{"compound": "Ag5SbO4Se", "space_group": "P4/nmm", "method": "DFT (PBEsol)", "electronic DOS in a window of about ±0.4 eV centered on the Fermi energy [states/eV per atom]": 0.120}
{"compound": "HfTaTi2O8", "space_group": "C2/m", "system": "on the lattice of HfTaNb2O8", "method": "DFT (PBEsol)", "electronic DOS in a window of about ±0.4 eV centered on the Fermi energy [states/eV per atom]": 0.443, "electron spin polarization in an energy window around E_F [%]": 41.55, "maximum atom-resolved spin moment [Bohr magnetons]": 0.364}
{"compound": "L10 PtFe", "space_group": "P4/mmm", "method": "DFT (PBEsol)", "remark": "not the ground state", "electronic DOS in a window of about ±0.4 eV centered on the Fermi energy [states/eV per atom]": 1.160, "maximum atom-resolved spin moment [Bohr magnetons]": 2.784, "lab value": "ordered moment 2.8 μB (for Fe, by neutron diffraction, on a bulk sample)"}
{"compound": "NbMoC2", "space_group": "P-62m", "method": "DFT (PBEsol)", "remark": "doubtful: the average over energy may be far from the value at the Fermi level itself, and can even change the other way", "electronic DOS in a window of about ±0.4 eV centered on the Fermi energy [states/eV per atom]": 0.565}
{"compound": "TaNb2Mo3", "space_group": "I4/mmm", "system": "I4/mmm chemical order, 67% hetero-pairs", "method": "DFT (LDA)", "electronic DOS in a window of about ±0.4 eV centered on the Fermi energy [states/eV per atom]": 0.709}
{"compound": "ordered AgSnSi0.5Ge0.5Se4", "space_group": "C2", "system": "-2% (010) biaxial strain", "method": "DFT (r2SCAN)", "electronic DOS in a window of about ±0.4 eV centered on the Fermi energy [states/eV per atom]": 0.363, "strain energy [meV atom⁻¹]": 1.018, "average in-plane stress (σ_xx + σ_yy)/2 (tensile > 0) [GPa]": -0.277}
{"compound": "CoPd2NiSi4", "space_group": "Pm", "method": "optB88-vdW", "electronic DOS in a window of about ±0.4 eV centered on the Fermi energy [states/eV per atom]": 0.290}
{"compound": "Zn2Ni12CuAg", "space_group": "Cmmm", "method": "DFT (r2SCAN)", "electronic DOS in a window of about ±0.4 eV centered on the Fermi energy [states/eV per atom]": 0.977, "electron spin polarization in an energy window around E_F [%]": -63.21, "maximum atom-resolved spin moment [Bohr magnetons]": 0.658}
{"compound": "In4B2Sb3As3", "space_group": "P-4m2", "method": "hybrid DFT (HSE06)", "electronic DOS in a window of about ±0.4 eV centered on the Fermi energy [states/eV per atom]": 0.090}
{"compound": "MgZrRuRh", "space_group": "P-42m", "method": "DFT (r2SCAN)", "electronic DOS in a window of about ±0.4 eV centered on the Fermi energy [states/eV per atom]": 0.485, "G_Hill [GPa]": 73.68, "E_VRH [GPa]": 191.6, "elastic tensor component C11 [GPa]": 272.0, "elastic tensor component C12 [GPa]": 110.2, "elastic tensor component C13 [GPa]": 101.8}
{"compound": "In4Al2N3As3", "space_group": "P3m1", "method": "DFT (LDA)", "electronic DOS in a window of about ±0.4 eV centered on the Fermi energy [states/eV per atom]": 0.124}
{"compound": "Ge2Si9C5", "space_group": "R3m", "method": "DFT (PBEsol)", "electronic DOS in a window of about ±0.4 eV centered on the Fermi energy [states/eV per atom]": 0.232}
{"compound": "ordered MoSnS3.5Se0.5", "space_group": "P3m1", "system": "at 1 gigapascals", "method": "r2SCAN+rVV10", "remark": "doubtful: the average over energy may be far from the value at the Fermi level itself, and can even change the other way", "electronic DOS in a window of about ±0.4 eV centered on the Fermi energy [states/eV per atom]": 0.343}
{"compound": "Pt4ZnO8", "space_group": "R-3m", "method": "r2SCAN-L", "electronic DOS in a window of about ±0.4 eV centered on the Fermi energy [states/eV per atom]": 0.464}
{"compound": "UAuSb2", "space_group": "P4/nmm", "system": "+3% biaxial strain in the (001) plane", "method": "hybrid DFT (HSE06)", "electronic DOS in a window of about ±0.4 eV centered on the Fermi energy [states/eV per atom]": 0.474}
{"compound": "KV2Br6", "space_group": "P-31m", "system": "spin-paired calculation", "method": "DFT (r2SCAN)", "electronic DOS in a window of about ±0.4 eV centered on the Fermi energy [states/eV per atom]": 1.260, "ΔE with respect to the FM-initialized state [meV per V atom]": 1743}
{"compound": "Gd2Mn2O7", "space_group": "C2/m", "system": "constrained to the Gd2Ti2O7 lattice", "method": "DFT (PBEsol)", "electronic DOS in a window of about ±0.4 eV centered on the Fermi energy [states/eV per atom]": 0.342, "electron spin polarization in an energy window around E_F [%]": 92.24, "maximum atom-resolved spin moment [Bohr magnetons]": 6.819}
{"compound": "Au3Ag2Zn", "space_group": "Cmmm", "system": "uniaxial [100] strain of -1.5%", "method": "DFT (PBEsol)", "electronic DOS in a window of about ±0.4 eV centered on the Fermi energy [states/eV per atom]": 0.275, "strain energy [meV atom⁻¹]": 0.446, "stress along the uniaxial loading direction (positive for tension) [GPa]": -0.657}
{"compound": "TaMoNiAl9", "space_group": "R3", "method": "DFT (r2SCAN)", "electronic DOS in a window of about ±0.4 eV centered on the Fermi energy [states/eV per atom]": 0.436}
{"compound": "Pt2NiAgAl8", "space_group": "P2/m", "method": "DFT (PBEsol)", "electronic DOS in a window of about ±0.4 eV centered on the Fermi energy [states/eV per atom]": 0.347}
{"compound": "ZrTiWTe6", "space_group": "P312", "method": "mTASK", "electronic DOS in a window of about ±0.4 eV centered on the Fermi energy [states/eV per atom]": 0.525}
{"compound": "Ag3Ge", "space_group": "Pm-3m", "method": "DFT (r2SCAN)", "electronic DOS in a window of about ±0.4 eV centered on the Fermi energy [states/eV per atom]": 0.303}
{"compound": "Nb2Co2GeSi", "space_group": "Pmc21", "system": "at 8 GPa", "method": "DFT (r2SCAN)", "electronic DOS in a window of about ±0.4 eV centered on the Fermi energy [states/eV per atom]": 0.474}
{"compound": "YGe3", "space_group": "I4/mmm", "method": "DFT (r2SCAN)", "electronic DOS in a window of about ±0.4 eV centered on the Fermi energy [states/eV per atom]": 0.396}
{"compound": "Fe3Ru4Si", "space_group": "I4/mmm", "method": "DFT (r2SCAN)", "electronic DOS in a window of about ±0.4 eV centered on the Fermi energy [states/eV per atom]": 0.745, "maximum atom-resolved spin moment [Bohr magnetons]": 3.174}
{"compound": "Sr2Mg2SiGa", "space_group": "P2_1/m", "method": "DFT (PBEsol)", "electronic DOS in a window of about ±0.4 eV centered on the Fermi energy [states/eV per atom]": 0.420}
{"compound": "Ti5Co6Ni", "space_group": "Immm", "system": "at 3 gigapascals", "method": "DFT (PBEsol)", "electronic DOS in a window of about ±0.4 eV centered on the Fermi energy [states/eV per atom]": 0.795}
{"compound": "C8H6N2O2Te4", "space_group": "P-1", "method": "DFT (LDA)", "electronic DOS in a window of about ±0.4 eV centered on the Fermi energy [states/eV per atom]": 0.100}
{"compound": "Ga4Al2N3AsP2", "space_group": "R3", "system": "+2.4% biaxial strain in the (0001) plane, other dimensions held", "method": "BLYP", "electronic DOS in a window of about ±0.4 eV centered on the Fermi energy [states/eV per atom]": 0.081}
{"compound": "iridium diselenide", "space_group": "Pa-3", "method": "TM", "electronic DOS in a window of about ±0.4 eV centered on the Fermi energy [states/eV per atom]": 0.726}
{"compound": "Ni6Al5Ge", "space_group": "Cmmm", "method": "DFT (PBEsol)", "electronic DOS in a window of about ±0.4 eV centered on the Fermi energy [states/eV per atom]": 0.400, "G_Hill [GPa]": 69.63, "E_VRH [GPa]": 184.4, "Voigt-Reuss-Hill Poisson ratio ν_VRH": 0.324, "longitudinal wave velocity of the polycrystalline aggregate [km s⁻¹]": 6.372, "v_t (polycrystal) [km s⁻¹]": 3.252}
{"compound": "Zr4AlIn", "space_group": "Pmmn", "method": "DFT (PBEsol)", "electronic DOS in a window of about ±0.4 eV centered on the Fermi energy [states/eV per atom]": 0.956, "energy difference ΔE with respect to the P-6m2 ordered configuration [meV atom⁻¹]": -4.857}